{"compound": "dhcp Co", "method": "r2SCAN+rVV10", "cell volume per atom [A^3/atom]": 10.6, "measured": "Co (Fm-3m): volume 11.13 Å³/atom (291 K, diffraction)"}
{"compound": "ordered GdGa₀.₅Al₀.₅O₃", "space_group": "C2/m, No. 12", "method": "PBEsol", "cell volume per atom [A^3/atom]": 11.6}
{"compound": "ordered Sn₀.₇₅Si₀.₂₅C", "space_group": "P-43m, No. 215", "system": "(001) biaxial strain, ε = -0.75%", "method": "PBE", "cell volume per atom [A^3/atom]": 14.6}
{"compound": "PdNi6Cu2Sn3", "space_group": "P-3m1", "system": "at 6 GPa", "method": "PBEsol", "cell volume per atom [A^3/atom]": 12.7}